Task: estimate the HSE06@PBE result for a hexagonal CsCdBr₃(101̄0) slab (20.5 Å thin film).
Answer: conduction band minimum below the vacuum level 2.58 eV

Task: estimate the PBEsol result for a Pb₄SnS₂Te₃(112̄0) slab (No. 166) (4.4 Å thin film).
Answer: conduction band minimum below the vacuum level 3.53 eV

Task: estimate the PBEsol result for the (100) surface of In5P2As2Sb (I-4m2) (6.5 Å film).
Answer: conduction band minimum below the vacuum level 4.62 eV

Q: What does PBEsol give for a sheet of ordered SnPtS₁.₅Se₂.₅ (remark: doubtful)?
A: The conduction band minimum below the vacuum level is 4.56 eV.

Task: estimate the PBEsol result for an AgAsO₂(0 0 1) slab (No. 5) (18.9 Å thin film).
Answer: conduction band minimum below the vacuum level 2.94 eV

Task: estimate the rev-vdW-DF2 result for a sheet of Ge2SeS (Pmc21) (1 layer).
Answer: conduction band minimum below the vacuum level 3.48 eV

Task: estimate the LDA result for a sheet of WMoSe4 (Pmma) (2 layers).
Answer: conduction band minimum below the vacuum level 4.16 eV

Task: estimate the LDA result for an In₃P₂As(112̄0) slab (No. 156) (8.4 Å thin film).
Answer: conduction band minimum below the vacuum level 4.19 eV

Q: What does PBEsol give for a MgZn₂O₃(0 1 0) slab (No. 44) (14.5 Å thin film)?
A: The conduction band minimum below the vacuum level is 4.62 eV.

Q: What does r2SCAN+D3(BJ) give for a sheet of LiAuI₄ (No. 14) (2-layer slab)?
A: The conduction band minimum below the vacuum level is 5.50 eV.

Q: What does LDA give for a sheet of ordered HfPtSe₁.₅S₂.₅?
A: The conduction band minimum below the vacuum level is 5.00 eV.

Q: What does PBE+D3(BJ) give for the (010) surface of AlBNP (Cm) (7.7 Å film)?
A: The conduction band minimum below the vacuum level is 4.05 eV.

Q: What does PBEsol give for a Ga₂NP(112̄0) slab (No. 156) (5.3 Å thin film)?
A: The conduction band minimum below the vacuum level is 4.40 eV.

Q: What does PBEsol give for a (0 0 1)-oriented surface of reidite (ZrSiO₄) (No. 88) (5.2 Å thin film)?
A: The conduction band minimum below the vacuum level is 3.24 eV.

Q: What does PBE+U give for an ordered SrHf₀.₅Ti₀.₅O₃(1 0 0) slab (No. 87) (5.7 Å thin film)?
A: The conduction band minimum below the vacuum level is 1.15 eV.

Task: estimate the LDA result for a Bi₂O₂Se(1 0 0) slab (No. 139) (7.7 Å thin film).
Answer: conduction band minimum below the vacuum level 3.68 eV

Q: What does r²SCAN give for the (001) surface of rock-salt RbF (Fm-3m) (14.4 Å film)?
A: The conduction band minimum below the vacuum level is 0.35 eV.

Q: What does PBE give for a neutral Sn-on-Zn antisite in a sheet of Sn2ZnO3 (36-atom cell) (remark: doubtful)?
A: The conduction band minimum below the vacuum level is 2.78 eV.

Task: estimate the LDA result for a LaCuOS(1 0 0) slab (No. 129) (5.9 Å thin film).
Answer: conduction band minimum below the vacuum level 2.91 eV

Task: estimate the HSE06 result for a Sc₂GaN₃(101̄0) slab (No. 164) (10.9 Å thin film).
Answer: conduction band minimum below the vacuum level 2.94 eV

Task: estimate the HSE06@PBE result for a ZnSiN₂(112̄0) slab (No. 160) (9.2 Å thin film).
Answer: conduction band minimum below the vacuum level 3.81 eV

Task: estimate the PBE+D3(BJ) result for a sheet of In₂NCl (No. 31) (2-layer slab).
Answer: conduction band minimum below the vacuum level 4.76 eV

Q: What does HSE06@PBE give for a sheet of beta-PbO (2-layer slab)?
A: The conduction band minimum below the vacuum level is 2.24 eV.

Task: estimate the r²SCAN result for a rock-salt CaTe(1 1 0) slab (No. 225) (20.0 Å thin film).
Answer: conduction band minimum below the vacuum level 2.84 eV
Experiment gives CaTe (Fm-3m) an electron affinity of 3.53 eV (temperature dependence of conductivity and thermionic emission).